Calculated properties

Tl₃AsSe₃ (thallium arsenic selenide) (space group R3m), (02-21)-oriented surface
functional: r2SCAN+rVV10
surface energy γ: 0.33 J m⁻²

CuMgCdInTe4 (space group I-4)
functional: r2SCAN+rVV10
enthalpy of formation: -0.54 eV atom⁻¹

Zr₃B₄P (space group P-6m2), spin-orbit: if heavy
functional: r2SCAN
electrical resistivity due to phonon scattering at room temperature in the direction of highest conductivity (r²SCAN plus any spin-orbit coupling correction): 11.14 μΩ·cm
resistivity anisotropy ρ_max/ρ_min (r2SCAN, with any spin-orbit correction): 5.13
ρph(77 K) from Ziman's resistivity formula: 1.02 μΩ·cm
(1/ρ)(dρ/dT) of the phonon-limited resistivity at room temperature in r2SCAN with any SOC correction: 0.459 % per K
Drude relaxation time at room temperature (r2SCAN, with any spin-orbit correction): 19.9 fs
r²SCAN intraband plasma frequency with spin-orbit coupling correction, if any: 4.02 eV

Mg₂PtAg (space group Fm-3m), compare: mixture
functional: RPBE
V_RPBE: 17.64 Å³/atom
RPBE formation energy: -0.558 eV atom⁻¹

Ba₆Hf₅TiO₁₈ (space group C2/m)
functional: r2SCAN
net magnetization: 0.00 μB/atom

NiRhTeO6 (space group P42nm)
functional: r2SCAN+U
enthalpy of formation: -1.15 eV atom⁻¹

MgWO₄ (magnesium wolframate) (space group P-1)
functional: r2SCANh
remark: without LO-TO splitting
ω_max(Γ): 987 cm^-1
experiment: MgWO4 (wolframite, P2/c): highest zone-centre phonon 916.8 cm⁻¹ (298 K, highest Raman-active mode, Ag; infrared modes not listed, Raman spectroscopy)

Co₂Pt (space group Immm), (101)-oriented surface
functional: r2SCAN
WF: 5.06 eV

AgGaSnSiP4 (space group I-4)
functional: r2SCAN
computed electronic band gap: 0.59 eV

KHTe (space group Pbca)
functional: a calculation of effective masses (r2SCAN on HSE06+D3's structure, without spin-orbit coupling)
vertical energy spacing from the valence band edge to the next band below: 0.19 eV

Nb₄C₃N (space group I4/mmm)
functional: r2SCAN
net magnetization: 0.00 μB/atom

Rb₂ErCl₅ (space group Pnma)
functional: r2SCAN+rVV10
bulk elastic modulus: 19 GPa

K₃La₂O₄ (space group P-3m1)
functional: r2SCAN
bulk elastic modulus: 45 GPa

Zn₃InPTe₃ (space group R3m)
functional: r2SCAN
V/N: 27.8 Å³/atom

ordered CdIn₃SnAs₀.₅P₄.₅ (space group P1)
functional: r2SCAN+rVV10
enthalpy of formation: -0.27 eV atom⁻¹

LiSr₄B₃P₆ (space group Im-3m), (211)-oriented surface
functional: r2SCAN
remark: may be polar
surface energy γ: 0.77 J m⁻²

IrTeSe (space group Pnma)
functional: r2SCAN
D_calc: 9.75 g/cm3
energy relative to competing phases: 18 meV/atom
cohesive energy Ec: 4.34 eV atom⁻¹

ordered CdGeAs₀.₅P₁.₅ (space group C2)
functional: r2SCAN
bulk elastic modulus: 70 GPa

Li₄B₃C₅ (space group Cmm2)
functional: r2SCAN
ħω_p (r²SCAN): 3.94 eV
ρ(300 K) for 8 nm × 8 nm wire from r2SCAN: 24.7 μΩ·cm
phonon-limited resistivity at 77 K from the Ziman formula (r2SCAN): 0.15 μΩ·cm
Drude momentum relaxation time at room temperature calculated with r²SCAN: 38.2 fs
phonon-limited TCR at room temperature: 0.643 % per K
ratio of the largest to the smallest principal resistivity calculated with r2SCAN: 3.62

Fe₂CoNi (space group Fm-3m)
functional: r2SCAN
D_calc: 8.27 g/cm3
energy relative to competing phases: 89 meV/atom
DOS at the Fermi level: 1.27 per eV per atom

Ni₂Al₃Ge (space group Pnma)
functional: r2SCAN
hyperbolic bandwidth: 0.00 eV
chroma: 12
CIELAB lightness: 68
a* (CIE 1976 L*a*b*): 11
color coordinate b*: -5
lowest of the three principal plasma energies: 5.69 eV

tetragonal NbRu
functional: r2SCAN
V/N: 15.8 Å³/atom
experiment: volume 15.21 Å³/atom (diffraction)

In₃Ir₅S₁₂ (space group C2/c), no spin
functional: r2SCAN+rVV10
enthalpy of formation: -0.54 eV atom⁻¹

Sr₂Pd (space group Pnma)
functional: r2SCAN
product λ⟨ω²⟩ of EPC constant and mean square phonon frequency in r2SCAN, with any SOC correction: 13 meV²
r2SCAN logarithmically averaged phonon energy ħω_log, with the spin-orbit coupling correction if any: 5.2 meV

YGeTe3 (space group Cmc21)
functional: r2SCAN+rVV10
net magnetization: 0.00 μB/atom

RbRh2As2 (space group I4/mmm)
functional: r2SCAN
D_calc: 6.48 g/cm3
energy relative to competing phases: -132 meV/atom
cohesive energy Ec: 4.18 eV atom⁻¹
DOS at the Fermi level: 0.30 per eV per atom

Nd7Cu8O16 (space group I4/mmm)
functional: r2SCAN, for the best-conducting or the mean polarisation
Epl of the lowest plasmon mode (best-conducting or average polarization): 1.83 eV

KSbO₂ (space group Pbcm)
functional: r2SCAN+rVV10
V/N: 19.9 Å³/atom

ScZr₂Te₂ (space group I4mm)
functional: r2SCAN+rVV10
shear modulus μ: 32 GPa
tensile modulus: 78 GPa

LiHoS₂ (space group R-3m)
functional: HSE06
remark: 4f levels left out
computed minimum direct band gap: 3.97 eV

Rb₂TeSeS (space group Cc)
functional: DD-r2SCANH with spin-orbit coupling
Eg^dir − Eg (DD-r2SCANH): 0.07 eV

Li4ZnP2 (space group I212121)
functional: r2SCAN+rVV10
V/N: 14.2 Å³/atom